* orthorhombic V2IrRh (No. 65), superlattice period 2 + 2: HSE06 electronic density of states near the Fermi level (within about 0.4 eV) 0.243 states/eV per atom
* hexagonal PdPtGe (No. 186): LDA electronic density of states near the Fermi level (within about 0.4 eV) 0.335 states/eV per atom
* hexagonal Fe2Co2PtNi (No. 183), superlattice period 1 + 1: LDA electronic density of states near the Fermi level (within about 0.4 eV) 1.216 states/eV per atom, spin polarization P close to the Fermi level -15.85 %, maximum site-projected spin moment 1.893 μ_B, mL (most magnetic element) 0.037 μ_B
* trigonal HfVSe2S2 (No. 164), superlattice period 2 + 2: PBEsol electronic density of states near the Fermi level (within about 0.4 eV) 0.525 states/eV per atom, spin polarization P close to the Fermi level 74.19 %, maximum site-projected spin moment 1.564 μ_B
* tetragonal MgRu2CoC (No. 123): BLYP electronic density of states near the Fermi level (within about 0.4 eV) 1.139 states/eV per atom
* tetragonal SrNiPdGaSi (No. 129), superlattice period 1 + 1: MS-B86bl electronic density of states near the Fermi level (within about 0.4 eV) 0.548 states/eV per atom
* tetragonal Mo2Ag2CuAl3 (No. 99): r2SCAN (remark: doubtful: the average over energy may be far from the value at the Fermi level itself, and can even change the other way) electronic density of states near the Fermi level (within about 0.4 eV) 0.556 states/eV per atom
* hexagonal Ti2ZnN (No. 194): r2SCAN electronic density of states near the Fermi level (within about 0.4 eV) 0.490 states/eV per atom
* AlGaTe2 (P4/nmm), 4 + 4 superlattice: r2SCAN electronic density of states near the Fermi level (within about 0.4 eV) 0.407 states/eV per atom
* monoclinic RuBC (No. 11), superlattice period 2 + 2: revTPSS electronic density of states near the Fermi level (within about 0.4 eV) 0.416 states/eV per atom
* Au3CuIn (P3m1): r2SCAN+rVV10 electronic density of states near the Fermi level (within about 0.4 eV) 0.329 states/eV per atom
* Ta5Nb5Mn2 (Pmmm), 1 + 1 superlattice: LDA electronic density of states near the Fermi level (within about 0.4 eV) 1.047 states/eV per atom
* TaPtSe3Te (P3m1): HSE06+D3(BJ) electronic density of states near the Fermi level (within about 0.4 eV) 0.281 states/eV per atom
* tetragonal Ir2Ni3 (No. 139): vdW-DF-cx electronic density of states near the Fermi level (within about 0.4 eV) 1.569 states/eV per atom
* triclinic Ag2SnAsS4 (No. 1): r2SCAN+rVV10 electronic density of states near the Fermi level (within about 0.4 eV) 0.366 states/eV per atom
* Cu3Al (Pmmn): r2SCAN+rVV10 electronic density of states near the Fermi level (within about 0.4 eV) 0.291 states/eV per atom
* rhombohedral tungsten diboride (No. 166): HSE06 electronic density of states near the Fermi level (within about 0.4 eV) 0.234 states/eV per atom
* trigonal TiNbCo2Cu2 (No. 164): r2SCAN electronic density of states near the Fermi level (within about 0.4 eV) 0.912 states/eV per atom
* tetragonal MgAlY6C2 (No. 123), superlattice period 1 + 1: r2SCAN+D3(BJ)-ATM electronic density of states near the Fermi level (within about 0.4 eV) 0.629 states/eV per atom
* tetragonal TiTaCu (No. 129): PBEsol electronic density of states near the Fermi level (within about 0.4 eV) 0.888 states/eV per atom
* monoclinic Ti4GaCuZn6 (No. 13), superlattice period 2 + 2: r2SCAN electronic density of states near the Fermi level (within about 0.4 eV) 0.446 states/eV per atom, spin polarization P close to the Fermi level 1.44 %, maximum site-projected spin moment 1.166 μ_B
* orthorhombic CoAgPtNiAl4 (No. 47), superlattice period 1 + 1: optB88-vdW electronic density of states near the Fermi level (within about 0.4 eV) 0.438 states/eV per atom, spin polarization P close to the Fermi level -4.89 %, maximum site-projected spin moment 0.263 μ_B
* tetragonal Zr8Co2IrPt (No. 89), superlattice period 1 + 1: vdW-DF2 electronic density of states near the Fermi level (within about 0.4 eV) 1.226 states/eV per atom
* L21 TaCo2Al: PBEsol+SOC electronic density of states near the Fermi level (within about 0.4 eV) 0.548 states/eV per atom, maximum site-projected spin moment 0.974 μ_B, largest magnitude of the atomic orbital moment μL 0.055 μ_B; vs expt.: ordered moment 0.75 μB (for Co)